Computed values

* SnGe2Se3 (space group Cm), +3% shear strain between [001] and [010]: HSEsol calculated minimum vertical band gap 0.439 eV
* SSe₃TeZn₅ (space group Imm2): PBE calculated minimum vertical band gap 0.956 eV
* AlInN₃Sc (space group Cm): RPBE calculated minimum vertical band gap 2.193 eV
* brannerite-type ZnV2O6 (space group C2/m), -3.6% uniaxial strain along [010], other dimensions held: PBEsol calculated minimum vertical band gap 2.219 eV; vs experiment: unstrained ZnV2O6 (C2/m): smallest direct gap = 2.6 eV (powder, diffuse reflectance)
* TiSi2GeO8 (space group P-1), at 12 GPa: GW (G0W0@PBEsol) calculated minimum vertical band gap 4.047 eV
* LaLuO₃ (space group P3m1), under biaxial strain of +1.5% in the (0001) plane: HSE06@PBE calculated minimum vertical band gap 5.958 eV; vs experiment: LaLuO3 (Pnma): optical gap = 5.6 eV (at an unstated temperature, on a single crystal)
* Ge₃Sn (space group P3m1): PBE0 (remark: doubtful: the step to a band edge, which was taken from another method's bands, may not hold here) calculated minimum vertical band gap 0.487 eV
* rhombohedral LaGaO3 (space group R-3c): PBE calculated minimum vertical band gap 4.214 eV; vs experiment: LaGaO3 (Pnma): band gap = 4.4 eV
* InN₄ScY₂ (space group P2/m): r²SCAN0 calculated minimum vertical band gap 2.864 eV
* BaNCSCl (space group P21/m), +3% uniaxial strain along [010], other dimensions held: HSE06@PBE calculated minimum vertical band gap 5.452 eV
* Cs₂I₆PbSn (space group P4/mmm): PBEsol calculated minimum vertical band gap 0.785 eV; vs experiment: Cs2I6PbSn (alloy, Pnma): band gap = 1.35 eV (film, optical absorption onset)
* InS (space group C2/m), constrained to the InSe lattice: LDA calculated minimum vertical band gap 1.327 eV; vs experiment: unstrained InS (β, orthorhombic): smallest direct gap = 2.58 eV
* GeYSbTe4, sheet: PBE calculated minimum vertical band gap 0.750 eV
* tetragonal P₂Zn₃: HSE06 calculated minimum vertical band gap 1.165 eV; vs experiment: band gap = 1.5 eV (tetragonal, direct)
* InGaSSe (space group P-6m2): r²SCAN+D4 calculated minimum vertical band gap 1.027 eV
* C₂O₆Ti (space group C222): PBE0 calculated minimum vertical band gap 5.105 eV